DFT results

F_O (site 2 of 2) in orthorhombic SnO (P212121, no. 19) (1/16 substitution) was studied in HSE06, where its calculated largest spacing between adjacent energy levels near the Fermi level equals 0.732 eV and its calculated energy of the lowest unoccupied state relative to the highest occupied state equals 0.000 eV. In the lab, undoped SnO (P4/nmm) shows a band gap of 0.7 eV.
tetragonal scheelite BiVO4 (I41/a, no. 88) was studied in GW (G0W0 from PBE), where its calculated largest spacing between adjacent energy levels near the Fermi level equals 3.577 eV and its calculated energy of the lowest unoccupied state relative to the highest occupied state equals 3.577 eV.
Cr_Sc (site 3 of 3) in monoclinic Sc2O3 (1/12 substitution) was studied in PBEsol, where its calculated largest spacing between adjacent energy levels near the Fermi level equals 1.651 eV and its calculated energy of the lowest unoccupied state relative to the highest occupied state equals 1.651 eV. As measured, undoped Sc2O3 (cubic, Ia-3) has a band gap of 6.0 eV.
Within mBJ, orthorhombic Cd2HgS2Se (Cmc21, no. 36) is found to have a calculated largest spacing between adjacent energy levels near the Fermi level of 1.716 eV and a calculated energy of the lowest unoccupied state relative to the highest occupied state of 1.716 eV.